First-principles data

- cubic LaMn₇O₁₂, at 8 GPa: DFT-PBEsol density of states within about 0.4 eV of the Fermi energy 0.561 states/eV per atom, spin polarization ratio near the Fermi energy -32.10 %, largest on-site spin moment 3.666 μ_B [observed: LaMn7O12 (C2/m): ordered moment 3.86 μB (for Mn, the largest, on the A-site manganese, at 1.5 K, by neutron diffraction, on a powder)]
- tetragonal Pr₂Ti₂O₅S₂ (I4/mmm): DFT-PBEsol atomic volume 15.2 Å³ per atom
- Ta3Mn2Ag (P4/mmm): rev-vdW-DF2 density of states within about 0.2 eV of the Fermi energy 0.680 states/eV per atom
- KLiAgF6 (P-31c): WC (remark: doubtful: the average over energy may be far from the value at the Fermi level itself, and can even change the other way) density of states within about 0.4 eV of the Fermi energy 0.607 states/eV per atom
- orthorhombic Ti₁₂HfIn₃ (Imm2), at 6 GPa: DFT (r2SCAN) atomic volume 17.4 Å³ per atom
- tetragonal MgAg₂ZrSe₄ (I4̄), (001) plane strained biaxially by +2.4%: DFT (r2SCAN) average electron effective mass 0.73 m₀
- monoclinic GeCl₃F₃Si (C2/m), at 1 GPa: LC-ωPBE calculated energy band gap 11.94 eV
- rhombohedral RuGaO₃ (R3̄): PBEsol+DMFT maximum long-time d-shell magnetic moment in the paramagnetic phase 0.652 μ_B, maximum instantaneous local moment of a d shell 1.390 μ_B, quasiparticle mass enhancement 2.042
- tetragonal ZrAu₄ (I4/m): PET-OMAD-S (machine-learned potential) C44 62.77 GPa, Voigt-Reuss-Hill Poisson ratio ν_VRH 0.377, polycrystalline longitudinal elastic wave velocity vl 3.512 km/s, speed of sound (shear waves, polycrystal) 1.562 km/s, Debye temperature (elastic) 202.2 K
- B20-type manganese monogermanide, -3% [001] uniaxial strain: MACE-MPA-0 (machine-learned potential) strain energy Es 7.879 meV per atom, longitudinal stress in uniaxial tension (+) or compression (−) -6.299 GPa
- C5H3I2N (Fmm2), +1.5% uniaxial strain along [100]: HSE06+D3 calculated Eg^dir 4.545 eV, strain energy Es 0.029 meV per atom, longitudinal stress in uniaxial tension (+) or compression (−) 0.157 GPa
- triclinic C₄H₁₂I₄N₂ (P1̄), at 3 GPa: PBEsol+D3(BJ) hole effective mass mh* harmonically averaged over directions 1.095 m₀
- tetragonal Ta₄FeP (P4/mcc), +2.4% biaxial strain in (001), no Poisson relaxation: SCAN density of states within about 0.4 eV of the Fermi energy 0.780 states/eV per atom
- Mn3FeAl4 (P4/mmm), -4.5% uniaxial strain along [001]: PET-OMat-S (machine-learned potential) (remark: doubtful: it relaxed to a cell whose proportions differ from the given one's by over 8%) atomic volume 12.8 Å³ per atom
- C4H12F4O2Se2Sn2 (P-1), at 2 GPa: r2SCAN+D3(BJ) (remark: without LO-TO splitting) highest optical phonon frequency at Γ 3199 cm⁻¹
- Pd6BiAs (R-3m), +1.5% uniaxial strain along [0001]: DFT (r2SCAN) calculated energy band gap 0.00 eV